ZnPt2Sc [I4/mmm, No. 139] by r2SCAN => volume 15.6 Å³/atom
anatase-type ZrO2 [I41/amd, No. 141] by MS-B86bl => volume 14.6 Å³/atom [measured: ZrO2 (P21/c): volume = 11.72 Å³/atom (diffraction)]
Cd2Sn3O8 [C2/m], at 3 GPa by PBEsol (remark: doubtful) => mean electronic relative permittivity 4.450, long-wavelength refractive index (mean over directions) 2.110
Ir2RhSc [P4/mmm, No. 123] by SevenNet-0 (machine-learned potential) => lowest optical phonon at the zone centre (negative if imaginary) 71.34 cm⁻¹